* TiNbMo$_{14}$ (Cmmm, #65), neutral Mo-site vacancy (V$_{Mo}$) (site 1 of 6), vs. pure elements, 32 atoms/cell: r2SCAN+D3(BJ) formation energy 4.09 eV
* HfPd$_{2}$In (P4/mmm, #123), (110) slab, d$_{slab}$ = 7.1 Å: r2SCAN+SOC DOS within ~0.2 eV of E$_{F}$ 0.601 states/eV per atom
* La2Ir3RhSi4 (C222): rMGGAC DOS within ~0.4 eV of E$_{F}$ 0.359 states/eV per atom
* alpha-bismuth(III) selenide, Bi-site Hf (Hf$_{Bi}$), 1 of 14 replaced: HSE06 calculated maximum bandgap in the neighbourhood of the Fermi energy 1.132 eV, calculated E$_{LUMO}$ − E$_{HOMO}$ 0.000 eV; vs observed: undoped Bi2Se3 (tetradymite, R-3m): band gap = 0.27 eV (298 K)
* Cu$_{3}$AsS$_{4}$ (P$\bar{4}$3m, #215), neutral Zn interstitial defect (Zn$_{i}$), 32-atom supercell: LDA (remark: doubtful: a label or description may not fit the structure that was computed) DOS within ~0.4 eV of E$_{F}$ 0.323 states/eV per atom
* Fr$_{2}$ScInCl$_{6}$ (Fm$\bar{3}$m, #225), (110) slab, d$_{slab}$ = 11.6 Å: HSE06 calculated direct band gap 3.485 eV
* Ti$_{3}$Pt$_{2}$PdZn$_{2}$Al (Amm2, #38), (010) slab, d$_{slab}$ = 6.4 Å: r2SCAN+SOC (remark: doubtful: it includes the strain energy of another functional's geometry) E$_{surf}$ 2.25 J m⁻²
* TiCoAgAl (P4mm, #99), neutral Co-site vacancy (V$_{Co}$), 32-atom supercell: PBEsol (remark: doubtful) M$_{tot}$ per cell 2.428 μB
* Pd8CuSi2 (Immm): PET-MAD-S 1.6 (machine-learned potential) heat of formation -0.42 eV/atom
* ReSeTe, Se-site S (S$_{Se}$) (site 1 of 2) in a sheet, 1 of 12 replaced: r2SCAN+SOC (remark: doubtful: it includes the strain energy of another functional's geometry) substitution energy -0.38 eV
* W$_{2}$RuPt (I4/mmm, #139), (100) slab, d$_{slab}$ = 3.9 Å: PET-OMat-S (machine-learned potential) E$_{surf}$ 2.92 J m⁻²
* Mg$_{2}$Zn$_{6}$S$_{5}$Se$_{3}$ (P3m1, #156), Zn-site Li (Li$_{Zn}$) (site 3 of 6), 1 of 18 replaced: SevenNet-0 (machine-learned potential) substitution energy -0.38 eV
* La3RhIn3Si2 (P31m): PBEsol (remark: doubtful: the average over energy may be far from the value at the Fermi level itself, and can even change the other way) DOS within ~0.4 eV of E$_{F}$ 0.463 states/eV per atom
* Zr3VIn2C2 (P3m1), (11-20) surface, 4.9 Å film: PBEsol work function Φ 3.59 eV
* alpha-germanium(IV) nitride, Ge-site Nb (Nb$_{Ge}$) (site 2 of 2), 1 of 12 replaced: SevenNet-l3i5 (machine-learned potential) substitution energy -0.43 eV
* TiTa$_{3}$Co$_{7}$Cu (P3m1, #156), Co-site Fe (Fe$_{Co}$) (next to 6 Co), 1 of 21 replaced: PBEsol DOS within ~0.4 eV of E$_{F}$ 1.313 states/eV per atom, DOS spin polarization near E$_{F}$ -5.80 %, M$_{tot}$ per cell 7 μB, largest atomic spin magnetic moment 1.498 μB
* IrIn (C2/m, #12), (100) slab, d$_{slab}$ = 12.0 Å: r2SCAN average distance from each atom to its closest neighbor 2.660 angstrom, distance between the top and bottom atomic planes of the slab 13.34 angstrom, minimum interatomic distance 2.587 angstrom
* Sc$_{2}$Ni$_{2}$BiSb (R3m, #160), neutral Ni-on-Sc antisite (Ni$_{Sc}$) (10-fold site), vs. pure elements, 24 atoms/cell: PBEsol formation energy 3.58 eV
* rhombohedral Al₂GaInO₆ (R-3): B1WC calculated maximum bandgap in the neighbourhood of the Fermi energy 4.735 eV, calculated E$_{LUMO}$ − E$_{HOMO}$ 4.735 eV
* YGaSe$_{2}$ (R$\bar{3}$m, #166), (11$\bar{2}$0) slab, d$_{slab}$ = 4.0 Å: HSE06 calculated band-gap energy 2.55 eV
* Al$_{2}$Se$_{3}$ (aluminium selenide) (Imm2, #44), (110) slab, d$_{slab}$ = 14.5 Å: r2SCAN E$_{surf}$ 0.45 J m⁻²
* Rh$_{2}$AgGa$_{2}$ (P4/mbm, #127), (100) slab, d$_{slab}$ = 3.5 Å: HSE06 work function Φ 4.07 eV
* alpha-ZrSi (Pnma), (110) surface, 5.0 Å film: r2SCAN+SOC E$_{surf}$ 1.89 J m⁻²
* TiCoGe$_{2}$ (P4/nmm, #129), neutral Ge-site vacancy (V$_{Ge}$) (4-fold site), 32-atom supercell: PBEsol DOS within ~0.4 eV of E$_{F}$ 0.663 states/eV per atom
* ZnInNO (Pca2$_{1}$, #29), (100) slab, d$_{slab}$ = 8.8 Å: HSE06 calculated direct band gap 1.637 eV
* Ta$_{8}$VMo$_{3}$ (I4mm, #107): PBEsol calculated band-gap energy 0.00 eV
* FeIn$_{2}$O$_{4}$ (I4$_{1}$/amd, #141), neutral Fe-on-In antisite (Fe$_{In}$), 28-atom supercell: PBEsol DOS within ~0.4 eV of E$_{F}$ 0.513 states/eV per atom, DOS spin polarization near E$_{F}$ -95.68 %, M$_{tot}$ per cell 21.22 μB, largest atomic spin magnetic moment 3.632 μB
* NaSrBi, (10$\bar{1}$0)-cut slab, slab thickness of about 7 Å, indexed in the ordered cell, Sr atoms nearest the surface replaced with Ca: HISS+SOC calculated band-gap energy 0.42 eV
* YNbSe$_{4}$ (I4$_{1}$/a, #88): revTPSS calculated band-gap energy 0.48 eV
* Mg$_{3}$ZnAl (C2/m, #12), (110) slab, d$_{slab}$ = 16.7 Å: HISS calculated band-gap energy 0.00 eV
* cubic copper(I) nitride, Cu-site Sn (Sn$_{Cu}$), 1 of 24 replaced: LDA (remark: doubtful: it includes the strain energy of another functional's geometry) substitution energy 0.66 eV
* rock salt aluminum nitride: HSE06 a-axis lattice constant 4.031 angstrom, calculated density 4.158 g/cc, average distance from each atom to its closest neighbor 2.015 angstrom, mean interatomic distance between aluminum and its 6 nearest neighbouring atoms 2.015 angstrom; vs observed: a = 4.045 Å (powder); AlN (cph, P63mc): density = 3.27 g/cm³ (from lattice parameter)